DFT results

* TaW (100) [Cmmm, #65], film thickness 8.1 Å: GGA-PBE electronic DOS in a window of about ±0.2 eV centered on the Fermi energy 1.038 states/eV per atom
* HfNbSe4 [P2/m, #10]: PBE+D3(BJ) electronic DOS in a window of about ±0.2 eV centered on the Fermi energy 0.427 states/eV per atom
* Fe4CoNi2 (0001) [R-3m, #166], film thickness 5.7 Å: GGA-PBE electronic DOS in a window of about ±0.2 eV centered on the Fermi energy 1.067 states/eV per atom, near-E_F spin polarization -70.32 %, highest spin moment of any atom 3.037 μ_B
* beta-iron monoboride: DFT-LDA electronic DOS in a window of about ±0.2 eV centered on the Fermi energy 0.827 states/eV per atom, near-E_F spin polarization -66.80 %, highest spin moment of any atom 1.304 μ_B; vs experiment: ordered moment 1.1 μB (for Fe, 4 K, magnetisation)
* TiTaC (110) [Imma, #74], film thickness 8.7 Å: r2SCAN meta-GGA electronic DOS in a window of about ±0.2 eV centered on the Fermi energy 0.580 states/eV per atom
* NbVC [P21/m], (010) surface, 4.5 Å film: GGA-PBEsol electronic DOS in a window of about ±0.2 eV centered on the Fermi energy 0.866 states/eV per atom
* PtNiGe2 (010) [Pmc21, #26], film thickness 12.1 Å: GGA-PBEsol electronic DOS in a window of about ±0.2 eV centered on the Fermi energy 0.512 states/eV per atom
* ZrWN2 [P-6m2, #187]: GGA-PBEsol electronic DOS in a window of about ±0.2 eV centered on the Fermi energy 0.394 states/eV per atom, mean Fermi speed 6.130 10⁵ m/s
* γ-molybdenum monocarbide (11-20) [P-6m2, #187], film thickness 7.2 Å: GGA-PBEsol electronic DOS in a window of about ±0.2 eV centered on the Fermi energy 0.459 states/eV per atom
* tin [Fm-3m, #225]: GGA-PBEsol electronic DOS in a window of about ±0.2 eV centered on the Fermi energy 0.530 states/eV per atom, mean Fermi speed 15.04 10⁵ m/s
* FeB-type MnB [Pnma]: r2SCAN meta-GGA electronic DOS in a window of about ±0.2 eV centered on the Fermi energy 0.211 states/eV per atom, near-E_F spin polarization -11.01 %, highest spin moment of any atom 2.213 μ_B
* BaNiS2 (100) [P4/nmm, #129], film thickness 4.3 Å: GGA-PBEsol (remark: doubtful) electronic DOS in a window of about ±0.2 eV centered on the Fermi energy 0.846 states/eV per atom
* niobium diselenide [P63/mmc, #194], two-dimensional structure, 3 ML: SCAN electronic DOS in a window of about ±0.2 eV centered on the Fermi energy 0.859 states/eV per atom
* TiMo (010) [Cmmm, #65], film thickness 4.6 Å: r2SCAN meta-GGA electronic DOS in a window of about ±0.2 eV centered on the Fermi energy 0.966 states/eV per atom
* iron rhodium, slab cut parallel to the (110) plane, approx. thickness 10 Å, In instead of the outermost Fe: GGA-PBEsol electronic DOS in a window of about ±0.2 eV centered on the Fermi energy 0.719 states/eV per atom, near-E_F spin polarization -41.17 %, highest spin moment of any atom 3.138 μ_B
* CoAl3 (111) [Pm-3m, #221], film thickness 13.0 Å: GGA-PBE electronic DOS in a window of about ±0.2 eV centered on the Fermi energy 0.443 states/eV per atom
* LaCo2As2 [I4/mmm, #139]: GGA-PBE electronic DOS in a window of about ±0.2 eV centered on the Fermi energy 0.602 states/eV per atom, near-E_F spin polarization 2.62 %, highest spin moment of any atom 0.802 μ_B
* ZnPbNP [P3m1, #156]: GGA-PBEsol electronic DOS in a window of about ±0.2 eV centered on the Fermi energy 0.350 states/eV per atom, mean Fermi speed 3.600 10⁵ m/s
* PtNiGeSi (010) [P21/m, #11], film thickness 7.1 Å: DFT-LDA electronic DOS in a window of about ±0.2 eV centered on the Fermi energy 0.522 states/eV per atom
* MnP-type nickel germanide: GGA-PBEsol electronic DOS in a window of about ±0.2 eV centered on the Fermi energy 0.276 states/eV per atom
* HfTiGe2 [Amm2], (010) surface, 7.6 Å film: vdW-DF2 electronic DOS in a window of about ±0.2 eV centered on the Fermi energy 0.766 states/eV per atom
* CoNiSi4 (11-20) [R-3m, #166], film thickness 5.7 Å: rev-vdW-DF2 electronic DOS in a window of about ±0.2 eV centered on the Fermi energy 0.574 states/eV per atom
* MnP-type palladium monosilicide (001) [Pnma, #62], film thickness 9.3 Å: WC electronic DOS in a window of about ±0.2 eV centered on the Fermi energy 0.459 states/eV per atom
* SnSiGe2 [R3m, #160]: DFT-LDA (remark: doubtful) electronic DOS in a window of about ±0.2 eV centered on the Fermi energy 0.055 states/eV per atom
* CoPtAl2 [Pmc21]: r2SCAN meta-GGA electronic DOS in a window of about ±0.2 eV centered on the Fermi energy 0.549 states/eV per atom
* PtPdGeSi (100) [Pmn21, #31], film thickness 8.9 Å: PW91 electronic DOS in a window of about ±0.2 eV centered on the Fermi energy 0.423 states/eV per atom
* MoGeO4 [Cmmm, #65]: GGA-PBE (remark: not the ground state) electronic DOS in a window of about ±0.2 eV centered on the Fermi energy 0.392 states/eV per atom, near-E_F spin polarization 73.17 %, highest spin moment of any atom 0.895 μ_B
* PdAuSn8 (010) [C222, #21], film thickness 5.8 Å: revPBE (remark: doubtful) electronic DOS in a window of about ±0.2 eV centered on the Fermi energy 0.185 states/eV per atom
* Ta2NbC3 (010) [Immm, #71], film thickness 6.7 Å: DFT-LDA (remark: doubtful) electronic DOS in a window of about ±0.2 eV centered on the Fermi energy 0.376 states/eV per atom
* EuGe2-type CaSi2 [P-3m1], (11-20) surface, 7.8 Å film: GGA-PBEsol electronic DOS in a window of about ±0.2 eV centered on the Fermi energy 0.383 states/eV per atom
* MoReS4 [Pm, #6], two-dimensional structure, 2 ML: PBE+SOC electronic DOS in a window of about ±0.2 eV centered on the Fermi energy 0.486 states/eV per atom
* HfTiS2Se2 [Cm, #8], two-dimensional structure, 1-layer: LDA (VWN) (remark: doubtful) electronic DOS in a window of about ±0.2 eV centered on the Fermi energy 0.113 states/eV per atom